Calculated properties

## monoclinic ordered WS0.75SeTe0.25 in Cm, No. 8, under uniaxial strain of +1.6% in the [010] direction
GFN1-xTB (tight binding) results
remark: doubtful: it relaxed to a cell whose proportions differ from the given one's by over 8%
calculated smallest direct gap: 1.528 eV

## hexagonal diamond elemental silicon in P63/mmc, No. 194
PET-OMAD-S (machine-learned potential) results
remark: without LO-TO splitting
highest zone-center phonon frequency: 500 cm⁻¹
observed: highest zone-centre phonon 516 cm⁻¹ (4-layer polytype, powder, Raman at room temperature)

## tetragonal Mn4H5 in P-42m, No. 111
PET-OMat-S (machine-learned potential) results
elastic constant C11: 78.51 GPa
elastic constant C12: 86.86 GPa
elastic constant C13: 107.8 GPa
elastic constant C33: 198.6 GPa
elastic constant C44: -8.07 GPa

## α-TiNBr in Pmmn, +0.75% biaxial strain in the (001) plane
LDA+U results
remark: doubtful
mean electron effective mass: 0.41 electron masses

## Ba3HfZr2O9 in Cmmm
SevenNet-0 (machine-learned potential) results
remark: without LO-TO splitting
highest zone-center phonon frequency: 736 cm⁻¹

## orthorhombic PtAg6CuAl8 in Pmmm, No. 47
EAM (force field) results
remark: doubtful: it relaxed to a cell whose proportions differ from the given one's by over 8%; without LO-TO splitting
highest zone-center phonon frequency: 301 cm⁻¹

## Fe3Pd in P-3m1
EAM (force field) results
lowest optical phonon at the zone centre (negative if imaginary): 19.40 cm⁻¹

## SiGe in P3m1
DFT (PBEsol) results
formation energy: 0.02 eV per atom

## tetragonal ordered W0.875Mo0.125 in P-4m2, No. 115
DFT (PBE) results
volume: 16.4 Å³ per atom

## α-trisilicon tetranitride
DFT (PBE) results
calculated band gap: 4.66 eV
observed: optical gap 5.6 eV (powder, diffuse reflectance edge)

## orthorhombic Cu3Cl2Br in Immm, No. 71
PET-OMat-S (machine-learned potential) results
lowest optical phonon at the zone centre (negative if imaginary): -47.88 cm⁻¹

## tetragonal Ti3Pt2NiGe3 in I-4m2, No. 119, (001) in-plane biaxial strain of +1.2%
DFT (PBE) results
hole mass (harmonic mean over directions): 0.735 m_e
energy relative to the unstrained cell: 2.354 meV/atom
mean in-plane stress, positive in tension: 2.164 GPa

## Ge3Si5 in P3m1, -1% biaxial strain in the (0001) plane
GLLB-SC results
calculated band gap: 0.68 eV

## tetragonal silicon(IV) oxide in I41/amd, No. 141, under uniaxial strain of -0.8% in the [100] direction
DFT (PBE) results
lattice constant c: 8.558 Å
density: 3.779 g/cm³
mean distance to the nearest neighbour: 1.775 Å
shortest distance from Si to its first shell of neighbours: 1.772 Å
longest distance from Si to its first shell of neighbours: 1.801 Å
mean transverse strain: 0.198 %
observed: unstrained SiO2 (phase not stated): density 2.65 g/cm³ (crystalline)

## trigonal MnFeTe2 in P-3m1, No. 164, under uniaxial strain of +1% in the [0001] direction
DFT (PBE) results
mean Fermi velocity: 3.557 10⁵ m/s
largest spin moment on one atom: 3.556 μB

## hexagonal Cr2SbTe in P-6m2, No. 187, (0001) in-plane biaxial strain of -1.2%
r2SCAN meta-GGA results
strain normal to the (0001) plane: 1.152 %